Computed values

At the HSE06 level, MgCaH2N2 (space group Pnnm, #58) shows a mean interatomic distance between calcium and its 4 nearest neighbouring atoms of 2.331 Å. According to r2SCAN-L, fct iron platinum (uniaxial strain ε = +2% along [100]) has a near-Fermi-level density of states (DOS, window half-width ≈ 0.2 eV) of 0.681 states/eV per atom, an avg. Fermi velocity vF of 4.847 10⁵ m/s, a spin polarization near the Fermi level of -50.09 %, a highest spin magnetic moment among all atomic sites of 3.049 Bohr magnetons, an E(ε) − E(0) of 3.824 meV/atom and a uniaxial stress (+ tensile, − compressive) of 5.120 GPa. Measurements on FePt (P4/mmm) find an ordered moment of 2.8 μB (for Fe, by neutron diffraction, on a bulk sample). According to PBEsol, ordered Hf0.5Ti0.5Rh3 (space group P4/mmm, #123) has a lowest zone-center optical phonon frequency (negative if imaginary) of 117.2 cm^-1, a phonon-limited in-plane resistivity ρab at 300 K of 13.63 micro-ohm cm, a 300 K lattice-scattering resistivity along c of 13.38 micro-ohm cm, an EPC constant λ of 0.393 and an electron mean free path λ (300 K) of 6.748 nm. At the LDA (VWN) level, YTi2N3 (space group I4/mmm) shows a near-Fermi-level density of states (DOS, window half-width ≈ 0.2 eV) of 0.419 states/eV per atom. According to PET-OMat-S (machine-learned potential), Y2C3N6 (space group C2/m, #12) (-1.2% biaxial strain parallel to (001)) has a cell volume per atom of 13 Å³ per atom. At the PBEsol level, Zr2CO (space group R-3m, #166) shows an orientationally averaged ρλ figure of merit of 11.32 10⁻¹⁶ Ω m², an in-plane ρ0 × λ (⊥ c) of 9.016 10⁻¹⁶ Ω m², an out-of-plane (c-axis) ρλ product of 23.14 10⁻¹⁶ Ω m², a Hill-averaged Poisson ratio of 0.263, a polycrystalline longitudinal elastic wave velocity vl of 7.307 km/s and a transverse sound velocity vt of the polycrystalline aggregate of 4.142 km/s. According to HISS, indium gallium aluminum arsenide (InGa5AlAs7) (space group R3m, #160) has a calculated minimum vertical band gap of 1.442 eV. At the HSE12s level, intermetallic AuAg (space group Pmma, #51) shows a calculated Eg of 0.0 eV. According to BEEF-vdW, Ga6AsP2Sb3 (space group C2/m, #12) has a cell volume per atom of 22 Å³ per atom. At the SOGGA11 level, Al4Ga2N5As (space group Cm, #8) shows a ΔEf of -0.7 eV atom⁻¹. At the r2SCAN level, intermetallic FePtNi (space group I4mm, #107) (+2.4% biaxial strain parallel to (110)) shows a near-Fermi-level density of states (DOS, window half-width ≈ 0.2 eV) of 0.694 states/eV per atom, an avg. Fermi velocity vF of 4.675 10⁵ m/s, a spin polarization near the Fermi level of -53.83 %, a highest spin magnetic moment among all atomic sites of 3.223 Bohr magnetons, an E(ε) − E(0) of 9.663 meV/atom and an average in-plane stress (tensile positive) of 4.652 GPa. According to rVV10, ordered TiS1.25Te0.75 (space group P3m1, #156) (uniaxial strain ε = -1.2% along [11-20]) has a calculated Eg of 0.0 eV. According to HSE06, NiAl2 (space group P-3m1) has a near-Fermi-level density of states (DOS, window half-width ≈ 0.2 eV) of 0.285 states/eV per atom and an avg. Fermi velocity vF of 8.029 10⁵ m/s. At the r2SCAN level, cadmium mercury zinc sulfide (Cd2Hg2ZnS5) (space group I-4m2, #119) (-1% biaxial strain parallel to (001)) shows an E(ε) − E(0) of 0.786 meV/atom and an average in-plane stress (tensile positive) of -0.523 GPa. According to r2SCAN, intermetallic SrMgAg2Al2 (space group C2/m, #12) has a unit-cell parameter a of 7.832 Å, a lattice constant b of 4.546 Å, a unit-cell parameter c of 7.569 Å, a density of 4.703 g/cm^3, an avg. NN distance rNN of 2.820 Å and a mean interatomic distance between aluminum and its 10 nearest neighbouring atoms of 3.017 Å. According to HSE06, calcium zinc copper germanide (CaZnCuGe2) (space group I-4m2, #119) has a near-Fermi-level density of states (DOS, window half-width ≈ 0.2 eV) of 0.155 states/eV per atom. According to r2SCAN, intermetallic Pd3Ag2Sn (space group P2/m, #10) has a near-Fermi-level density of states (DOS, window half-width ≈ 0.4 eV) of 0.287 states/eV per atom. At the SevenNet-l3i5 (machine-learned potential) level, BaO2 (space group Cmcm) (-3.6% uniaxial strain along [010]) shows a cell volume per atom of 21 Å³ per atom. When unstrained BaO2 (I4/mmm) is measured, the volume is 16.52 Å³/atom (diffraction). At the MACE-MPA-0 (machine-learned potential) level, hafnium gallium silicide (Hf4GaSi) (space group I422, #97) shows a cell volume per atom of 19 Å³ per atom. According to mBJ, lithium azide (space group C2/m, #12) has a calculated Eg of 4.6 eV. At the PBEsol level, Zn3Mg3S4Se2 (space group P3m1, #156) shows a me* of 0.18 m_0. At the r2SCAN level, Mg3Cu3S4Te2 (space group P3m1) (at 1 GPa) shows a cell volume per atom of 22 Å³ per atom. At the r2SCAN level, tin lead gold bromide (SnPbAuBr7) (space group P1, #1) shows a lowest zone-center optical phonon frequency (negative if imaginary) of 25.28 cm^-1. At the PBEsol level, intermetallic NaSrHgBi (space group F-43m, #216) (remark: without LO-TO splitting) shows a highest-frequency Γ mode without LO–TO splitting of 138 cm^-1.